Computed values

Calculations on lutetium disilicate (space group #227) with r²SCAN0+SOC yield a volume of 9.6 A^3/atom. Measurements on Lu2Si2O7 (C2/m) find a volume of 12.51 Å³/atom (293 K, diffraction).

Calculations on P1 Se1 Sn1 (space group #71) with PBEsol yield a lowest zone-center optical phonon frequency (negative if imaginary) of -83.02 cm-1.

Calculations on Si2 Ti2 V1 (space group #127) (+1% [110] uniaxial strain) with HSE06 yield a volume of 14.3 A^3/atom.

Calculations on Bi1 S4 Sb3 Te2 (space group #8) with rVV10 yield a bulk modulus of 36 GPa.

With PET-OMAD-S+D3(BJ) (machine-learned potential), we obtain for palmierite-type strontium orthovanadate (under biaxial strain of -1.2% in the (0001) plane) a volume of 13.2 A^3/atom. When unstrained Sr3V2O8 (R-3m) is measured, the volume is 14.10 Å³/atom (diffraction).

Calculations on MoIrZn (space group P4mm) with r²SCAN yield a volume of 14.4 A^3/atom.

With r²SCAN, we obtain for Ag2 Sr1 Te2 (space group #164) (at the lattice parameters of CaAg2Te2) a calculated E_gap of 1.49 eV.

With MN15-L, we obtain for Mo1 N2 Zr1 (space group #59) (at the lattice parameters of ZrTiN2) a N(E) within ~0.2 eV of E_F of 0.557 states/eV per atom.

With SevenNet-0 (machine-learned potential), we obtain for Hf2 N1 Se1 (space group #194) an elastic constant C44 of 65.48 GPa, a VRH Poisson's ratio of 0.323, a polycrystalline longitudinal sound velocity of 4.684 km s⁻¹, an aggregate shear-wave velocity V_S of 2.395 km s⁻¹ and a Debye temperature from elastic constants of 320.0 K.

Calculations on Y4Bi3Sb (space group Cmmm) with PBEsol yield a volume of 29.9 A^3/atom.

With HSE06, we obtain for ordered AgBiS1.5Se0.5 (space group #5) a calculated E_g^dir of 1.281 eV.

With r²SCAN-L, we obtain for C4 Mo1 Nb2 Ta1 (space group #47) a calculated E_gap of 0.00 eV.

Calculations on ordered ZnS0.5Te0.5 (space group #156) (uniaxial [11-20] strain of +3%, laterally clamped) with LDA (remark: doubtful: the gap is so narrow that the bands may be crossed or inverted) yield a calculated E_gap of 0.09 eV. Measurements on unstrained ZnS0.5Te0.5 (alloy) find a band gap of 2.36 eV.

With PET-MAD-S 1.6 (machine-learned potential), we obtain for ordered GaP0.6Sb0.4 (space group #160) a lowest zone-center optical phonon frequency (negative if imaginary) of 39.80 cm-1.

Calculations on As2 Mg1 O6 (space group #162) with PBEsol yield an elastic constant C33 of 184.1 GPa, an elastic constant C44 of 57.96 GPa, a VRH Poisson's ratio of 0.258, a polycrystalline longitudinal sound velocity of 7.177 km s⁻¹, an aggregate shear-wave velocity V_S of 4.100 km s⁻¹ and a Debye temperature from elastic constants of 627.6 K.

Calculations on ThCr2Si2-type SrRh2As2 with AM05 yield a N(E) within ~0.2 eV of E_F of 0.621 states/eV per atom.